When MgZn5S3Te3 (P3m1) is calculated with MACE-MPA-0 (machine-learned potential), the bulk modulus K is 44 GPa. We ran DFT-HSE06 on ordered Hf0.25Zr0.75S1.5Se0.5 (R-3m) and found that its calculated minimum direct band gap is 0.948 eV and its reciprocal of the direction-averaged inverse hole effective mass is 0.481 m_0. When FePdSe4 (R-3) is calculated with DFT-r2SCAN, the average DOS within approximately ±0.4 eV of the Fermi level is 0.584 states/eV per atom and the total energy with respect to the P21/c-ordered phase is 14.99 meV atom⁻¹. When Sn3S2Se4 (P3m1) is calculated with MACE-MPA-0+D3(BJ) (machine-learned potential), the ΔEf is -0.45 eV/atom. When YTiF6 (Fm-3m) is calculated with DFT-r2SCAN, the a-axis lattice constant is 8.283 Å, the mass density is 2.931 g/cm³, the nearest-neighbor distance averaged over all atoms is 1.995 Å, the min. F–1NN distance is 1.970 Å and the maximum distance from F to its first-shell neighbors is 2.172 Å. We ran DFT-r2SCAN on ordered CuGaSe0.25S0.25Te1.5 (Pm) and found that its average DOS within approximately ±0.4 eV of the Fermi level is 0.403 states/eV per atom. When Ca2AlTaO6 (Fm-3m) (in the unit cell of Sr2AlTaO6) is calculated with DFT-r2SCAN, the median optical transition energy is 8.413 eV. When MgAlNO (Pmc21) is calculated with DFT-r2SCAN, the atomic volume is 11.1 Å³ per atom. When CoNi2CuSn4 (P3m1) (strained +1.12% in shear between [0001] and [11-20]) is calculated with DFT-r2SCAN, the nearest-neighbor distance averaged over all atoms is 2.548 Å, the min. Ni–1NN distance is 2.506 Å and the maximum distance from Ni to its first-shell neighbors is 2.637 Å. When V5Ir (Cmmm) (pressurized to 8 GPa) is calculated with DFT-r2SCAN, the atomic volume is 12.9 Å³ per atom. We ran OFR2 on ordered Hf0.5Zr0.5Cr3N4 (Fmmm) (in the unit cell of HfZrTi6N8) and found that its total magnetic moment per atom is 1.07 μB/atom. We ran DFT-r2SCAN on AlAs and found that its atomic volume is 22.9 Å³ per atom. Experimentally, AlAs (F-43m) has a volume of 22.67 Å³/atom (diffraction). When UO3 (P6/mmm) is calculated with DFT-PBEsol, the bulk modulus K is 219 GPa. When Zn3Y2O6 (R3m) is calculated with MACE-MPA-0 (machine-learned potential), the elastic modulus C44 is 40.83 GPa, the Poisson's ratio νH in the Hill approximation is 0.342, the aggregate compressional wave velocity VP is 6.008 km s⁻¹, the polycrystalline shear wave velocity is 2.942 km s⁻¹ and the Debye temperature from elastic constants is 406.1 K. We ran DFT (LDA) on RuMoN2 (R-3m) and found that its average DOS within approximately ±0.2 eV of the Fermi level is 0.706 states/eV per atom and its mean magnitude of the group velocity on the Fermi surface is 4.657 10⁵ m/s. We ran rVV10 on C4H8N2O2Se (P-1) (at 1.5 GPa) and found that its atomic volume is 8.9 Å³ per atom. When Ti2VMoS8 (Pmm2) is calculated with r²SCAN+rVV10, the atomic volume is 18.5 Å³ per atom. We ran DFT-r2SCAN on Ag5In3 (C2/m) (remark: doubtful: the cells may differ in a second way, such as a distortion that only some of them made, so their differences needn't come from the stated change) and found that its ΔEf is -0.02 eV/atom. When CsB3S5 (P1) (+3% [100] uniaxial strain) is calculated with DFT-PBEsol, the electron effective mass m* is 1.10 m_0. When ordered Al2SiSe0.5S0.5 (P1) is calculated with DFT-r2SCAN, the total energy with respect to the I-4-ordered phase is 43.65 meV atom⁻¹. When PtAl4Sn (P4/mmm) is calculated with DFT-r2SCAN, the ΔEf is -0.42 eV/atom. When ordered Sn0.25Ge0.75Se0.75Te0.25 (Pm) is calculated with r²SCAN+rVV10 (remark: doubtful), the electron effective mass m* is 0.49 m_0. We ran rev-vdW-DF2 on AlBNSb (P3m1) (pressurized to 6 GPa) and found that its calculated VBM–CBM gap is 0.00 eV. We ran DFT-r2SCAN on ordered TiP0.25Sb0.625As0.125 (Fmm2) (remark: doubtful: it includes the strain energy of another functional's geometry) and found that its ΔEf is -0.73 eV/atom. We ran DFT-PBEsol on AmP (R-3m) (remark: not the ground state; doubtful) and found that its c lattice constant is 9.693 Å. When CrMnAl2 (P4/mmm) is calculated with DFT-HSE06 (remark: doubtful), the minimum optical phonon frequency ω_min at the Γ point (imaginary modes negative) is 153.7 1/cm. When Co6GaAl5 (Cmmm) is calculated with DFT-PBEsol, the average DOS within approximately ±0.4 eV of the Fermi level is 0.518 states/eV per atom. When KIrTe2 (P-3m1) is calculated with DFT-HSE06, the calculated VBM–CBM gap is 1.56 eV. We ran PET-OMat-S (machine-learned potential) on CdSn2Se2Te (I4/mmm) and found that its bulk modulus K is 44 GPa. When PdAu5Ni4 (Cmmm) is calculated with r²SCAN+rVV10, the total magnetic moment per atom is 0.29 μB/atom. We ran DFT-r2SCAN on CaLiBi (P63/mmc) and found that its mass density is 5.423 g/cm³, its nearest-neighbor distance averaged over all atoms is 2.974 Å, its a-axis lattice constant is 4.784 Å, its c lattice constant is 7.909 Å and its avg. NN distance at the Li site (3 neighbors) is 2.762 Å. When PbSbSe2I (C2/m) (pressurized to 6 GPa) is calculated with PET-MAD-S 1.6+D3(BJ) (machine-learned potential), the atomic volume is 28.2 Å³ per atom.